Calculated properties

Experiment gives Cu2NiSn (Fm-3m) a volume of 13.26 Å³/atom (diffraction).
Q: What does PBEsol give for Cu2NiSn (Fm-3m)?
A: The atomic volume is 13.4 Å³/atom.

When GaAs (F-43m) is measured, the Poisson's ratio is 0.24, the microindentation hardness is 7.5 GPa, the longitudinal speed of sound is 5.24 km/s, the transverse speed of sound is 3.35 km/s (single crystal, 300 K, piezoelectrically active shear mode) and the Debye temperature is 348 K (zinc blende, from elastic constants).
Q: What does r2SCAN+D4 give for ZB gallium monoarsenide?
A: The Poisson's ratio (Voigt–Reuss–Hill average) is 0.241, the empirical-model Hv is 7.126 GPa, the polycrystalline longitudinal sound velocity is 5.086 km/s, the transverse elastic wave velocity in the polycrystal is 2.972 km/s and the elastic Debye temperature θ_D is 347.7 K.